DFT-LDA predicts that neutral Br on the Na site (site 2 of 2) in CsNa2YBr6 (R3, rhombohedral) (30-site supercell) (remark: doubtful) has a calculated widest gap in the density of states around E_F of 1.767 eV.
HSE06 hybrid DFT gives a F-for-O substitution (site 2 of 2) in trirutile Ta2VO6 (site fraction 1/24) (remark: not the ground state) a calculated widest gap in the density of states around E_F of 0.921 eV, a calculated occupied-unoccupied gap of 0.921 eV, a net magnetic moment of the simulation cell (spin only) of 11 Bohr magnetons and a largest on-site spin moment of 2.351 Bohr magnetons.
r²SCAN+rVV10 predicts that Ga substituting for Te in SrTeO3 (P21/c) (1 in 8) has a calculated widest gap in the density of states around E_F of 2.799 eV and a calculated occupied-unoccupied gap of 1.011 eV.
Hartree-Fock predicts that a neutral Te vacancy (site 1 of 3) in Zn2SeTe (Cm) (36-atom cell) has a calculated widest gap in the density of states around E_F of 8.168 eV and a calculated occupied-unoccupied gap of 8.168 eV. Experiment gives undoped ZnSe0.5Te0.5 (alloy, F-43m) a band gap of 2.12 eV.
HSE06 hybrid DFT predicts that a neutral O vacancy in Cs2UO2Cl4 (C2/m, monoclinic) (36-site supercell) has a calculated widest gap in the density of states around E_F of 2.614 eV, a calculated occupied-unoccupied gap of 0.947 eV, a net magnetic moment of the simulation cell (spin only) of 2 Bohr magnetons and a largest on-site spin moment of 1.382 Bohr magnetons.
GW (G0W0 from r²SCAN) gives Ga11GeSe6S6 (P3) (middle pair) a calculated widest gap in the density of states around E_F of 1.831 eV and a calculated occupied-unoccupied gap of 1.831 eV.
DD-r²SCANH predicts that Ba3InSe4Br (Fmmm, orthorhombic) has a calculated widest gap in the density of states around E_F of 3.839 eV and a calculated occupied-unoccupied gap of 3.839 eV.
HSE06 hybrid DFT predicts that a Zr-for-Al substitution in Rh2O3(II)-type Al2O3 (site fraction 1/16) has a calculated widest gap in the density of states around E_F of 5.288 eV, a calculated occupied-unoccupied gap of 1.712 eV, a net magnetic moment of the simulation cell (spin only) of 1 Bohr magnetons and a largest on-site spin moment of 0.718 Bohr magnetons. As measured, undoped Al2O3 (phase not stated) has a band gap of 8.7 eV.
r2SCAN meta-GGA predicts that a neutral In vacancy (site 2 of 8) in ordered InP0.5As0.5 (Cm, monoclinic) (32-site supercell) has a calculated widest gap in the density of states around E_F of 0.550 eV and a calculated occupied-unoccupied gap of 0.000 eV.
WC predicts that a Te-for-vanadium substitution in scheelite-type YVO4 (site fraction 1/4) has a calculated widest gap in the density of states around E_F of 1.292 eV and a calculated occupied-unoccupied gap of 0.180 eV. In experiments on undoped YVO4 (I41/amd), the optical gap is 4.0 eV (approximate absorption edge).
r2SCAN meta-GGA gives a Co-for-In substitution in cubic spinel CdIn2O4 (25% Co doping) a calculated widest gap in the density of states around E_F of 1.127 eV and a calculated occupied-unoccupied gap of 1.127 eV.
HSE06 hybrid DFT gives Sr2CaWN4 (Pmn2_1, orthorhombic) a calculated widest gap in the density of states around E_F of 3.122 eV and a calculated occupied-unoccupied gap of 3.122 eV.
TM predicts that ordered Mg0.25Zn0.75S0.75Te0.25 (Pm, monoclinic) has a calculated widest gap in the density of states around E_F of 1.359 eV and a calculated occupied-unoccupied gap of 1.359 eV.
HSE03 gives Sb substituting for As in Cs2Al2As2O9 (P-1) (1 in 4) a calculated widest gap in the density of states around E_F of 4.991 eV and a calculated occupied-unoccupied gap of 4.991 eV.
HSE06 hybrid DFT gives an I-for-S substitution (site 1 of 6) in ordered Cd0.125Zn0.875S0.75Se0.25 (Cm, monoclinic) (site fraction 1/12) (remark: doubtful: the cell, or its vacuum, may be too small for this result) a calculated widest gap in the density of states around E_F of 2.153 eV.
r²SCAN+D3(BJ)-ATM+SOC predicts that an Y-for-In substitution (site 1 of 2) in epsilon-InSe (25% Y doping) (remark: doubtful: the cells may differ in a second way, such as a distortion that only some of them made, so their differences needn't come from the stated change) has a calculated widest gap in the density of states around E_F of 0.850 eV and a calculated occupied-unoccupied gap of 0.850 eV. Experiment gives undoped InSe (P-6m2) a band gap of 1.31 eV (4 K, near-band-edge photoluminescence peak).
r2SCAN meta-GGA gives a Si-for-Ga substitution (next to 1 Ga, 1 S and 2 Te) in a sheet of ordered GaTe0.5S0.5 (site fraction 1/16) a calculated widest gap in the density of states around E_F of 1.604 eV and a calculated occupied-unoccupied gap of 0.000 eV.
DSH predicts that KBiSTe (R3m, rhombohedral) has a calculated widest gap in the density of states around E_F of 2.144 eV and a calculated occupied-unoccupied gap of 2.144 eV.
r²SCAN+rVV10 predicts that a neutral vanadium vacancy in NiV2O6 (C2/c, monoclinic) (36-site supercell) (remark: doubtful) has a calculated widest gap in the density of states around E_F of 0.408 eV.
B1WC predicts that Y3VO6 (R-3) (remark: doubtful) has a calculated widest gap in the density of states around E_F of 2.334 eV.
DFT-LDA gives a Na-for-Li substitution in 2H-LiTaS2 (P6_3/mmc, hexagonal) (site fraction 1/8) a calculated widest gap in the density of states around E_F of 0.666 eV and a calculated occupied-unoccupied gap of 0.666 eV.
HSE06 hybrid DFT predicts that a neutral La vacancy in La2WO6 (P21/c) (36-atom cell) has a calculated widest gap in the density of states around E_F of 2.444 eV, a calculated occupied-unoccupied gap of 2.444 eV and a largest on-site spin moment of 0.771 Bohr magnetons.
LAK gives a neutral Te vacancy (site 1 of 3) in Hg6SeTe5 (P2, monoclinic) (24-site supercell) a calculated widest gap in the density of states around E_F of 1.199 eV and a calculated occupied-unoccupied gap of 1.199 eV.
rVV10 predicts that a neutral native Te interstitial in ordered W0.25Mo0.75S1.5Te0.5 (Pm, monoclinic) (24-site supercell) (remark: doubtful: the cells may differ in a second way, such as a distortion that only some of them made, so their differences needn't come from the stated change) has a calculated widest gap in the density of states around E_F of 0.307 eV and a calculated occupied-unoccupied gap of 0.307 eV.
AM05 gives chalcopyrite CdGeAs2 (I-42d) (remark: doubtful: the k-points may have missed a band edge, or a crossing of bands) a calculated widest gap in the density of states around E_F of 0.242 eV and a calculated occupied-unoccupied gap of 0.242 eV. Experiment gives CdGeAs2 (I-42d) a band gap of 0.57 eV.
HISS+SOC gives As substituting for P in BaMg2P2O8 (R-3) (25% As) a calculated widest gap in the density of states around E_F of 7.950 eV and a calculated occupied-unoccupied gap of 7.950 eV.
HSE06 hybrid DFT predicts that Ge substituting for Sb (site 2 of 5) in Ga2Al4AsSb5 (C2) (1 in 15) has a calculated widest gap in the density of states around E_F of 1.205 eV and a calculated occupied-unoccupied gap of 0.000 eV.
HSE06 hybrid DFT predicts that hexagonal YGaO3 (P63cm) has a calculated widest gap in the density of states around E_F of 4.777 eV and a calculated occupied-unoccupied gap of 4.777 eV.
HISS gives Rb2MnHgCl6 (R-3, rhombohedral) (remark: not the ground state) a calculated widest gap in the density of states around E_F of 2.368 eV, a calculated occupied-unoccupied gap of 2.368 eV and a largest on-site spin moment of 4.625 Bohr magnetons.
DFT (PBEsol) predicts that neutral Na on the K site in K2NaIrCl6 (I4/m, tetragonal) (30-site supercell) has a calculated widest gap in the density of states around E_F of 1.633 eV and a calculated occupied-unoccupied gap of 1.633 eV.
RS-DDH gives GaAl5As6 (P-4m2, tetragonal) a calculated widest gap in the density of states around E_F of 2.051 eV and a calculated occupied-unoccupied gap of 2.051 eV.
vdW-DF3-opt2 gives a Sc-for-Ga substitution in hexagonal InGaO3 (P6_3/mmc, hexagonal) (site fraction 1/6) a calculated widest gap in the density of states around E_F of 1.769 eV and a calculated occupied-unoccupied gap of 1.769 eV. In experiments on undoped InGaO3 (β-Ga2O3 type, C2/m), the band gap is 3.3 eV (approximate).